Simulation summary

According to GGA-PBE, IrTa3B4 (space group #47) (without spin polarization) has a formation energy of -0.69 eV per atom. At the r²SCAN level, Ca2BN2 (space group #12) shows a formation energy of -1.19 eV per atom. At the r²SCAN level, P-gold monobromide shows a formation energy of -0.17 eV per atom. When AuBr (P42/ncm) is measured, the formation enthalpy is -14 kJ/mol (powder, 298.15 K, evaluated thermochemical table). According to r²SCAN, CuRh5Mn2Sb2 (space group #160) has a formation energy of -0.42 eV per atom.